DFT results

formula, symmetry, system, functional, remark, computed band gap [eV], experimental value
cesium tetrafluoroantimonate(III) (CsSbF4), #5, -, DD-r²SCANH, -, 8.0, -
CdZn4SSe4, I-4m2, -, evGW0@r²SCAN, -, 2.4, -
zinc germanium phosphide (ZnGeP2), #31, -, DFT-HSE06, -, 0.6, "ZnGeP2 (I-42d): band gap = 2.0 eV (single crystal, absorption edge and electroreflectance)"
K2CdGeTe4, #121, -, DFT-r2SCAN, -, 0.8, -
Au3Ge, #44, -, DFT-r2SCAN, -, 0.0, -
In2Ni3As, R-3m, on the lattice of Mg2Ni3As, DFT-HSE06, -, 0.0, -
Al6Te7Se, Pm, at 0.5 GPa, r²SCAN+D3(BJ), -, 0.0, -
Hf2OCl5, #139, -, DFT-HSE06, -, 0.0, -
Pb4SSe3, R-3m, -, DFT-r2SCAN, -, 0.7, -
Ag2TiSSe2, #36, -, DFT-HSE06, -, 1.2, -
Mg4SnSiO8, #156, uniaxial strain ε = -1% along [1-100], HSE03, -, 4.5, -
MgCd3Hg2Te6, #5, -, optB86b-vdW, -, 0.4, -
Hf3S2Se2Te2, #156, +5.4% [1-100]/[0001] shear strain, rev-vdW-DF2, -, 0.0, -
Ga2NAs, #160, -0.8% (0001) biaxial strain, PBEsol+SOC, -, 0.0, -
PdNiInSn, #99, uniaxial strain ε = -1.2% along [001], DFT-HSE06, -, 0.0, -
Hf2Zr2NbS10, #156, under 0.5 GPa, HSE06+D3(BJ), -, 0.0, -
lutetium phosphate (LuPO4), #141, constrained to the LuSbO4 lattice, DFT-HSE06, -, 5.9, -
HfTiZr4Si4, #83, +2% (001) biaxial strain, HSE03, -, 0.0, -
C5H8F4N2O, #15, under 1 GPa, GLLB-SC, -, 7.0, -
TaZrC2, C2/m, -, DFT-PBEsol, -, 0.0, -
36H-SiC, P3m1, -0.5% biaxial strain in the (0001) plane, HISS, -, 3.2, "unstrained SiC (4H, P63mc): band gap = 3.26 eV (below 5 K)"
Lu2C2N4O, #15, -, mTASK, -, 5.1, -
Fe4CoSn2, #166, -, LAK, -, 0.0, -
Ge7Si, P-4m2, +1% uniaxial strain along [100], DFT (LDA), doubtful: the gap is so narrow that the bands may be crossed or inverted, 0.1, -